Benchmark for C9H10N2 (P21)

Volume: calculated: HSE06+D3 9.171 Å³/atom; r²SCAN+rVV10 8.86 Å³/atom; r²SCAN+D3(BJ) 8.919 Å³/atom; rVV10 8.953 Å³/atom | measured: 9.33 Å³/atom (153 K, diffraction)